According to M08-HX, gallium aluminum arsenide (GaAl5As6) in C222 (constrained to the GaAl5P6 lattice) has a calculated energy gap of 3.85 eV.
At the DD-RSH-CAM level, indium tin sulfide (InSnS3) in P-31m shows a calculated energy gap of 1.17 eV.
At the PBEsol level, BeCdSeTe in Pmm2 (+0.5% uniaxial strain parallel to [001]) shows a calculated energy gap of 0.94 eV.
At the LMBJ level, SnGe2SiS8 in P-4 (on the lattice of SnGe2SiSe8) shows a calculated energy gap of 3.08 eV.
At the optB88-vdW level, PdSe2Br6 in P-1 (under 4 GPa) shows a calculated energy gap of 0.75 eV.
At the r2SCAN50 level, CdHg3ZnS5 in R3m (at 2 GPa) shows a calculated energy gap of 3.40 eV.
According to DD-r2SCANH, AgSc2AsSe2 in I-4m2 (+3% uniaxial strain parallel to [100]) has a calculated energy gap of 2.11 eV.
According to HSE06, MnBeGeSiAs4 in I-4 has a calculated energy gap of 0.69 eV.
At the r2SCAN level, Li5PS in P4/mmm shows a calculated energy gap of 1.95 eV.
When unstrained Zr2Ni (I4/mcm) is measured, the band gap is 0 eV (a metal, no gap). At the PBEsol+DMFT level, C16 Zr2Ni in I4/mcm (+1.5% uniaxial strain parallel to [110]) shows a calculated energy gap of 0.00 eV.
According to optB88-vdW, hafnium niobium vanadium carbide (HfNbV2C4) in P2/m has a calculated energy gap of 0.00 eV.
In experiments on unstrained Ta2C (P-3m1), the band gap is 0 eV (a metal, no gap). According to HSE06, anti-CdI2-type Ta2C ([11-20], [1-100] shear strain component = +1.2%) has a calculated energy gap of 0.00 eV.